{"compound": "brownmillerite C2A", "method": "r2SCAN", "G [GPa]": 85, "elastic modulus [GPa]": 217}
{"compound": "cubic strontium iron ruthenium oxide Sr2FeRuO6", "space_group": "Fm-3m", "method": "r2SCAN", "highest magnetic moment on any atom [Bohr magnetons]": 3.77, "μ0M [T]": 0.00, "lowest energy among non-FM spin configurations, referenced to FM [meV per magnetic atom]": -92}
{"compound": "ZrO2", "space_group": "C2/m", "experiment": "ZrO2 (monoclinic, P21/c): density = 5.7 g/cm³; ZrO2 (phase not stated): cohesive energy = 7.6 eV per atom", "method": "r2SCAN", "mass density [g/cm³]": 4.59, "ΔE vs. competing phases [meV atom⁻¹]": 91, "E_coh [eV/atom]": 7.44}
{"compound": "tetragonal NbWMn6 intermetallic", "space_group": "P4/mmm", "method": "r2SCAN", "highest magnetic moment on any atom [Bohr magnetons]": 3.73, "μ0M [T]": 0.29, "magnitude of the spin polarization at the Fermi level [%]": 26, "lowest energy among non-FM spin configurations, referenced to FM [meV per magnetic atom]": -74}
{"compound": "tetragonal lead indium telluride PbIn2Te4", "space_group": "P4/nbm", "method": "r2SCAN+rVV10", "mass density [g/cm³]": 6.55, "E_coh [eV/atom]": 3.05}
{"compound": "tetragonal MgNiPd2 intermetallic", "space_group": "P4/mmm", "method": "r2SCAN", "mass density [g/cm³]": 8.76, "ΔE vs. competing phases [meV atom⁻¹]": 93, "E_coh [eV/atom]": 3.99, "Fermi-level density of states [per eV per atom]": 0.42}
{"compound": "trigonal manganese iron oxide Mn2FeO6", "space_group": "P-31m", "method": "r2SCAN+U+rVV10", "enthalpy of formation [eV/atom]": -1.54}
{"compound": "CsV3TeSe2", "space_group": "P21/m", "method": "r2SCAN+D4", "cell volume per atom [A^3/atom]": 26.6}
{"compound": "orthorhombic CaAgBi intermetallic", "space_group": "Pnma", "system": "(210)-oriented surface", "method": "r2SCAN+rVV10", "specific surface energy [J/m²]": 0.66}
{"compound": "monoclinic copper molybdenum sulfide CuMoS2", "space_group": "P21/m", "method": "r2SCAN+rVV10", "cell volume per atom [A^3/atom]": 16.2}
{"compound": "Ga2WN4", "space_group": "Pna21", "method": "r2SCAN", "enthalpy of formation [eV/atom]": -0.35}
{"compound": "monoclinic silver gallium zirconium oxide AgGa2ZrO6", "space_group": "P21/m", "method": "r2SCAN", "mass density [g/cm³]": 6.09, "ΔE vs. competing phases [meV atom⁻¹]": 216, "E_coh [eV/atom]": 5.13, "Fermi-level density of states [per eV per atom]": 0.15}
{"compound": "monoclinic mercury tin sulfide HgSnS", "space_group": "P21/m", "method": "r2SCAN+rVV10", "cell volume per atom [A^3/atom]": 27.5}
{"compound": "CdZnSnBiSbTe", "space_group": "P3m1", "system": "(01-13) surface", "method": "r2SCAN+rVV10", "specific surface energy [J/m²]": 0.49}
{"compound": "triclinic zinc iron oxide Zn7Fe22O40", "space_group": "P1", "method": "r2SCAN+U", "highest magnetic moment on any atom [Bohr magnetons]": 4.00, "μ0M [T]": 1.09, "lowest energy among non-FM spin configurations, referenced to FM [meV per magnetic atom]": -121}
{"compound": "monoclinic niobium manganese telluride Nb2Mn3Te", "space_group": "C2", "system": "double counting: fixed, bands: r2scan, kelvin: 600", "method": "r2SCAN+DMFT at 600 K with a fixed double counting", "magnetic-ion character at the poorer band edge in DMFT, set to 0 if gapless or if a wide band determines the gap [%]": 0.00}
{"compound": "triclinic strontium nickel oxide SrNi2O4", "space_group": "P-1", "system": "double counting: following, kelvin: 600", "method": "PBEsol+DMFT at 600 K", "magnetic-ion share of the DOS at whichever edge of that gap has the smaller share [%]": 49}
{"compound": "tetragonal LiFe2Ga4 intermetallic", "space_group": "P4/mmm", "system": "(110)-oriented surface", "method": "r2SCAN", "specific surface energy [J/m²]": 1.21}
{"compound": "ramsdellite manganese(IV) oxide", "space_group": "Pnma", "experiment": "volume = 9.87 Å³/atom (diffraction)", "method": "r2SCAN+U", "cell volume per atom [A^3/atom]": 10.0}
{"compound": "orthorhombic copper gallium oxide Cu3GaO6", "space_group": "Pnma", "method": "r2SCAN", "enthalpy of formation [eV/atom]": -0.95}
{"compound": "orthorhombic strontium zirconium silicide SrZrSi", "space_group": "Cmcm", "method": "r2SCAN", "magnetic moment per atom [Bohr magnetons per atom]": 0.00}
{"compound": "trigonal zinc molybdenum nitride ZnMoN2", "space_group": "P3m1", "method": "r2SCAN", "mass density [g/cm³]": 7.72, "E_coh [eV/atom]": 4.57}
{"compound": "cubic dinickel boride", "space_group": "Fm-3m", "experiment": "Ni2B (CuAl2 type, I4/mcm): density = 7.9 g/cm³", "method": "r2SCAN", "mass density [g/cm³]": 7.62, "ΔE vs. competing phases [meV atom⁻¹]": 38, "E_coh [eV/atom]": 5.42, "Fermi-level density of states [per eV per atom]": 0.40}
{"compound": "anti-bixbyite triberyllium diphosphide", "method": "r2SCAN", "magnetic moment per atom [Bohr magnetons per atom]": 0.00}